## Ag₂TlAsS₄ (space group I222), (010) slab, d_slab = 10.2 Å
DFT (PBEsol) results
theoretical band gap: 0.8 eV

## tetragonal zircon bismuth vanadium tetraoxide (space group I4₁/amd), substitutional Cd on the Bi site (Cd_Bi), 1-in-6 replacement
hybrid DFT (HSE06) results
remark: doubtful: a missing or small moment may come from starting with too little spin, or none
theoretical widest gap near the Fermi level: 3.314 eV
theoretical gap between filled and empty levels: 0.000 eV

## indium(I) tetraiodoindate(III) (space group Pnna), (001) slab, d_slab = 11.0 Å
hybrid DFT (HSE06) results
mean distance to the nearest neighbour: 2.845 Å
distance between the film's outermost nuclei: 10.32 Å
shortest distance between two atoms: 2.727 Å

## SrCaScAg₄Ge₃ (space group I2₁2₁2₁)
DFT (r2SCAN) results
mean distance from Sr to its 12 nearest neighbours: 3.349 Å

## CaPd₂Sb (space group Pnma), (100) slab, d_slab = 11.3 Å
DFT (r2SCAN) results
mean distance to the nearest neighbour: 2.728 Å
distance between the film's outermost nuclei: 10.03 Å
shortest distance between two atoms: 2.606 Å

## Ti₇TaC₄ (space group R3m)
hybrid DFT (HSE06) results
density of states within about 0.4 eV of the Fermi level: 0.396 states/eV per atom

## RbAu2PSe4 (space group I222), (010) surface, 12.0 Å film
DFT (r2SCAN) results
electron affinity: 3.5 eV

## LaNi₂GeN (space group C2/c), neutral Ni vacancy (V_Ni), vs. pure elements, 30 atoms/cell
DFT (r2SCAN) results
formation energy: 1.3 eV

## Sc₂NiAl (space group Pmm2), neutral Sc vacancy (V_Sc) (14-fold site), supercell size: 32 atoms
hybrid DFT (HSE06) results
density of states within about 0.4 eV of the Fermi level: 0.453 states/eV per atom

## La₂Sc (space group R32), (101̄0) slab, d_slab = 5.3 Å
DFT (PBEsol) results
theoretical band gap: 0.0 eV

## MnAu₂Ga (space group Fm3̄m), (110) slab, d_slab = 4.5 Å
DFT (PBEsol) results
magnetic moment: 1.1 μB per atom

## Fe2Pd3Ni, (100) film, about 12 Å thick ({112} on the underlying tetragonal axes), with Ru for the outermost Fe
BLYP results
work function: 3.9 eV

## Nb₃B₄ (space group Immm)
DFT (PBEsol) results
volume: 10 Å³ per atom
experimental value: volume 10.97 Å³/atom (diffraction)

## PtNiCu₃ (space group Imm2), (010) slab, d_slab = 3.5 Å
DFT (r2SCAN) results
mean distance to the nearest neighbour: 2.429 Å
distance between the film's outermost nuclei: 2.636 Å
shortest distance between two atoms: 2.385 Å

## HfTa₂Ge₂ (space group P4/mbm), substitutional Sb on the Ge site (Sb_Ge), 1-in-12 replacement
DFT (r2SCAN) results
density of states within about 0.4 eV of the Fermi level: 0.386 states/eV per atom

## CsSiTe3 (space group Cc), P substituting for Si (site 1 of 2), 1 in 8
r2SCAN+rVV10 results
remark: doubtful: it includes the strain energy of another functional's geometry
substitution energy: 1.3 eV